DFT results

Formula; Symmetry; Method; Result; experiment
NbFe2Ru; F-43m; r2SCAN; "unscreened free-electron (Drude) plasma energy 2.97 eV; energy of the lowest-lying plasmon 9.96 eV; solar absorptance of an opaque sample 38 %; visible transmittance T_vis at a film thickness of 10 nm 15 %; mean imaginary dielectric constant ε₂ due to interband transitions at wavelengths of 800 to 2500 nm 59"; -
La5Ru2Sn; I4/mcm; r2SCAN; "imaginary dielectric function ε2 (interband only) at 0.5 eV 64; imaginary dielectric function ε2 (interband only) at 0.75 eV 35; imaginary dielectric function ε2 (interband only) at 1 eV 33; imaginary dielectric function ε2 (interband only) at 1.25 eV 34; imaginary dielectric function ε2 (interband only) at 1.5 eV 31; imaginary dielectric function ε2 (interband only) at 2 eV 25"; -
K4AgAt3; Cmmm; r2SCAN+rVV10; "closest K–Ag contact distance 3.51 Å; closest K–At contact distance 3.56 Å"; -
CaSc2Ni2; P4/mbm; r2SCAN; "3d orbital population per Sc atom (occupied states) 1.9; occupied Sc 3d band center relative to the Fermi level -1.76 eV; 3d orbital population per Ni atom (occupied states) 8.9; occupied Ni 3d band center relative to the Fermi level -1.92 eV"; -
NbPt5Cu; P4/mmm; r2SCAN; "wavelength of the reflectance dip 690 nm; reflectance at the dip 53 %"; -
AgNbF6; P-31c; r2SCAN; "closest Nb–F contact distance 1.91 Å; closest Ag–F contact distance 2.44 Å"; -
ScZnGa2; P4/mmm; r2SCAN; electronic density of states at the Fermi level N(EF) 0.27 per eV per atom; -
YTa3Se6; P6_322; r2SCAN; "EFG Vzz (Y) -8.51 ×10²¹ V/m²; quadrupole asymmetry parameter for yttrium 0.00; EFG Vzz (Se) 3.01 ×10²¹ V/m²; quadrupole asymmetry parameter for selenium 0.37"; -
hexagonal MnPtGa; P63/mmc; r2SCAN; cell volume per atom 15 Å3/atom; volume = 15.08 Å³/atom (diffraction)
Ba2Co4O7Cl; P-1; r2SCAN+U; "2p orbital population per O atom (occupied states) 5.1; occupied O 2p band center relative to the Fermi level -3.81 eV"; -
MgTi6S12; C2/m; r2SCAN; "Ti-3d N(EF) per eV per Ti atom 1.20; S-3p N(EF) per eV per S atom 0.11"; -
Ti6C4As; Cmcm; r2SCAN; "CIE 1976 lightness 74; color coordinate a* 1; yellowness (b*) 0.00; C*ab 1"; -